Simulation summary

PET-OMat-S (machine-learned potential) run on Pb3S2Te (space group Cmcm) finished: volume = 30 Å³/atom
HSE06 run on LaYLu2O6 (space group #155), lattice parameters set to LaYSc2O6 values finished: calculated band gap = 5.9 eV
rev-vdW-DF2 run on ordered Ge0.5Sn0.5Cl2 (space group #12) (remark: doubtful) finished: hole mass (harmonic mean over directions) = 1.523 m_e
SevenNet-0 (machine-learned potential) run on NaHSn2O5 (space group #8) finished: bulk modulus = 53 GPa
PBE run on Tm2NdCo9Ga6 (space group #191) finished: lattice constant a = 8.991 Å, lattice constant c = 3.824 Å
PBEsol run on SnHg4SeTe4 (space group #160) finished: density of states within about 0.2 eV of the Fermi level = 0.395 states/eV per atom
TPSS run on Mg2Sc (space group #194), lattice parameters set to Mg2Y values finished: calculated band gap = 0.0 eV
rigid-ion Morse (force field) run on SrTiO3 (space group Amm2), +2% biaxial strain in the (010) plane (remark: doubtful) finished: volume = 12 Å³/atom [experiment: unstrained SrTiO3 (Pm-3m): volume = 11.91 Å³/atom (diffraction)]
PBE run on AuBe5-type ZrNi5, -2.4% isotropic strain within the (111) plane finished: density of states within about 0.2 eV of the Fermi level = 1.135 states/eV per atom, spin polarisation near the Fermi level = -18.43 %, largest spin moment on one atom = 0.223 μB, energy relative to the unstrained cell = 16.46 meV/atom, mean in-plane stress, positive in tension = -8.898 GPa
GW (G0W0@PBE) run on BaCd2P2 (space group #164) finished: calculated smallest direct gap = 1.136 eV [experiment: band gap = 1.46 eV (powder, photoluminescence)]
SevenNet-0+D3(BJ) (machine-learned potential) run on Cu2BiSbS4 (space group #11) finished: volume = 21 Å³/atom
r²SCAN run on Ti3NbSi4 (space group #47) finished: density of states within about 0.2 eV of the Fermi level = 0.545 states/eV per atom
LDA run on ScAl2 (space group Fd-3m), on the lattice of YAl2 finished: Poisson's ratio (Hill average) = 0.145, longitudinal speed of sound in a polycrystal = 6.773 km/s, transverse speed of sound in a polycrystal = 4.363 km/s, elastic Debye temperature = 533.4 K
PBEsol run on Ca3Zr3Sn2C2 (space group #115) finished: lattice constant a = 4.683 Å, lattice constant c = 9.370 Å, density = 5.295 g/cm³, mean distance to the nearest neighbour = 2.500 Å, shortest distance from C to its first shell of neighbours = 2.213 Å, longest distance from C to its first shell of neighbours = 2.472 Å
PBE+D3(BJ) run on ordered AlP0.75As0.25 (space group #160) (remark: doubtful: it includes the strain energy of another functional's geometry) finished: formation energy = -0.5 eV/atom
PBE run on La3InC (space group Pm-3m) finished: density of states within about 0.2 eV of the Fermi level = 0.733 states/eV per atom
r²SCAN run on calcite-type GaBO3, +3% isotropic strain within the (0001) plane (remark: doubtful) finished: hole mass (harmonic mean over directions) = 1.478 m_e
GLLB-SC run on Sn2GeSi3N8 (space group #6), +1% isotropic strain within the (001) plane finished: calculated smallest direct gap = 3.663 eV
AM05 run on Li3LaPAs (space group P3m1) finished: calculated band gap = 0.4 eV
PBE run on calcite-type ScBO3 (space group #167) finished: volume = 10 Å³/atom [experiment: volume = 9.93 Å³/atom (diffraction)]
r²SCAN run on ordered Ge0.5Sn0.5Te2, sheet (remark: doubtful) finished: density of states within about 0.2 eV of the Fermi level = 0.499 states/eV per atom
PBEsol run on SnSi2O6 (space group #15), -1% isotropic strain within the (100) plane finished: lowest optical phonon at the zone centre (negative if imaginary) = 109.5 cm⁻¹, mean electronic relative permittivity = 3.109, long-wavelength refractive index (mean over directions) = 1.763
LDA run on RbLiPb2Cl6 (space group #123) finished: formation energy = -1.4 eV/atom
PBE run on Na2OsO4 (space group #189), -2.4% isotropic strain within the (0001) plane finished: strain normal to the (0001) plane = 0.799 %